Electronic dielectric constant: theory against experiment

rock-salt PbTe. Calculations give 24.6 with revPBE, 30.36 with PBEsol, 23.45 with r2SCAN, 32.9 with LDA and 24.1 with HSE06+D3. Measurements give 32.

orthorhombic CuGeO3 (Pmma). Calculations give 3.17 with HSE06, 7.7 with LDA, 4.12 with PBEsol+U, 5.14 with PBE and 6.05 with PBEsol. Measurements give 3.5 (along x) and 3 (along y).

orthorhombic YF3. Calculations give 2.47 with HSE06, 2.45 with r²SCAN shifted to the HSE06 gap, 2.47 with HSE06, on the structure from r²SCAN and 2.57 with r2SCAN. In the lab it is 2.397 (along b, 295 K, polarized infrared reflectance), 2.453 (along c, 295 K, polarized infrared reflectance) and 2.289 (along a, 295 K, polarized infrared reflectance).

CsCl-type CsI (Pm-3m). Calculations give 3.5 with PBEsol, 3.195 with PBE, 3.03 with HSE06, 3.03 with PBE0 and 3.707 with LDA. Measurements give 3 (CsCl type, infrared reflectivity oscillator fit), 3.09 (low temperature) and 3.03 (CsCl type).

ZrO2 (P42/nmc). Calculations give 5.07 with r2SCAN, 5.486 with PBE, 4.74 with HSE06, 5.591 with PBEsol and 4.71 with PBE0. Experiment gives 4.9 (tetragonal, orientation average).

perovskite NdGaO3. Calculations give 4.24 with HSE06, on the structure from r²SCAN, 4.27 with r²SCANh, 4.24 with HSE06, 4.13 with r²SCAN shifted to the HSE06 gap and 4.46 with r2SCAN. In the lab it is 4.41 (along c, 295 K, infrared generalized ellipsometry), 4.22 (along b, polarized infrared reflectance), 4.3 (along a, 295 K, infrared generalized ellipsometry) and 4.26 (along c, polarized infrared reflectance).

SiO2 (P3121). Calculations give 2.418 with r²SCAN+D3(BJ)-ATM, 2.53 with LDA, 2.384 with r2SCAN and 2.496 with PBEsol. In the lab it is 2.4 (α-quartz).

1T-TiS2. Calculations give 16.1 with r²SCAN+rVV10 and r²SCAN, 16.1 with r2SCAN, 11.9 with HSE06, 16.1 with r²SCAN and r²SCAN+rVV10 and 13.68 with an independent-particle absorption spectrum (r²SCAN+D4, shifted to HSE06's gap), by independent particles. Experiment gives 13.7 (in the basal plane, infrared reflectivity).